First-principles data

* Nb4AuGaC2 (P-6m2): TPSS theoretical band gap 0.00 eV
* Zn₂Ni₂NbTi (P3̄m1, trigonal): hybrid DFT (HSE06) theoretical band gap 0.00 eV
* TiAg₂Li₂S₄ (I4̄2m, tetragonal): hybrid DFT (HSE06) theoretical band gap 2.46 eV
* VMoSe₄ (P6̄m2, hexagonal): B3LYP theoretical band gap 0.89 eV
* CdMg₅O₆ (P3̄m1, trigonal), lattice fixed to that of Mg₅ZnO₆: DD-r²SCANH theoretical band gap 6.07 eV
* MgSr₃O₄ (Cmmm, orthorhombic): DFT (r2SCAN) theoretical band gap 3.76 eV
* CoCs₂ClF₅ (I4mm, tetragonal): hybrid DFT (HSE06) (remark: doubtful: the cells may be in different spin or electronic states, so their differences needn't come from the stated change) theoretical band gap 2.95 eV
* Ta2Pd (P4/nmm), +1.5% shear strain between [001] and [100]: rVV10 theoretical band gap 0.00 eV
* Al₃AuZr₃Si₂ (P6̄2m, hexagonal): HSE12s+SOC theoretical band gap 0.00 eV
* Sn₂Al₃CoSc₃ (P6̄2m, hexagonal): HSE12s theoretical band gap 0.00 eV
* Zr₅Ti (C2/m, monoclinic): hybrid DFT (HSE06) theoretical band gap 0.00 eV
* CdCa₂O₃ (Immm, orthorhombic): MN12-SX theoretical band gap 3.66 eV
* NbPd2 (Immm), at 4 GPa: DFT (PBEsol) theoretical band gap 0.00 eV
* Zn₃Cd₂S₄Te (R3m, rhombohedral): hybrid DFT (HSE06) theoretical band gap 0.47 eV
* CdZnSSe (Cm, monoclinic): vdW-DF theoretical band gap 0.97 eV; vs measured: Cd0.5Zn0.5S0.5Se0.5 (wurtzite, P63mc): band gap 2.43 eV (film, 300 K, optical transmission)
* Sn₂AgNi₅ (Amm2, orthorhombic): hybrid DFT (HSE06) theoretical band gap 0.00 eV